formula	space group	system	functional	remark	result	observed
FeSi2	Fm-3m	-	r²SCAN	-	polycrystalline longitudinal elastic wave velocity vl 7.029 km s⁻¹; vt (polycrystal) 2.774 km s⁻¹; Debye characteristic temperature from elastic data 401.0 K	FeSi2 (Cmce): Debye temperature = 630 K (0 K, calorimetric, heat capacity)
Re2Ba6N6O	R-3, #148	-	GGA-PBEsol	-	E_form -1.02 eV atom⁻¹	-
Ag5Ta	P4/mmm, #123	-	SevenNet-l3i5 (machine-learned potential)	-	C44 37.20 GPa; isotropic Poisson ratio (VRH) 0.404; polycrystalline longitudinal elastic wave velocity vl 3.614 km s⁻¹; vt (polycrystal) 1.454 km s⁻¹; Debye characteristic temperature from elastic data 187.2 K	-
CoCrGe	P63/mmc, #194	-	GGA-PBEsol	-	V/N 11.8 Å3/atom	volume = 12.43 Å³/atom (300 K, diffraction)
GaWP	C2, #5	biaxial ε∥ = +4.5%, (001) plane	MS2	-	near-Fermi-level density of states (DOS, window half-width ≈ 0.2 eV) 0.319 states/eV per atom	-
Co6CrV	P-6m2, #187	-	rVV10	-	V/N 10.8 Å3/atom	-
AlRhPu	P-62m, #189	-	GGA-PBEsol	not the ground state	magnetization M 1.68 Bohr magnetons per atom	-
Mn2Sr2OSe2F2	I4/mmm, #139	(101)-layered antiferromagnetic order	GGA-PBEsol	-	maximum site-projected spin moment 3.970 Bohr magnetons; total energy relative to the ferromagnetically initialized calculation -257.1 meV per Mn atom	-
GaAu4Ca2Ge3	P-4m2, #115	under 8 GPa pressure	r²SCAN	doubtful: the average over energy may be far from the value at the Fermi level itself, and can even change the other way	near-Fermi-level density of states (DOS, window half-width ≈ 0.2 eV) 0.353 states/eV per atom	-
SnTi2Ca2O8	C2/m, #12	under uniaxial strain of +3% in the [001] direction	r²SCAN+D3(BJ)-ATM	doubtful	electron band mass 2.15 m_e	-
Ga2In4P5As	P3m1, #156	under uniaxial strain of +1.5% in the [1-100] direction	r²SCAN	-	energy relative to the unstrained structure 1.638 meV per atom; uniaxial normal stress (compression negative) 1.465 GPa	-
C14H12O8S4	P-1	-	LDA	-	directionally averaged hole effective mass (harmonic mean) 2.208 m_e	-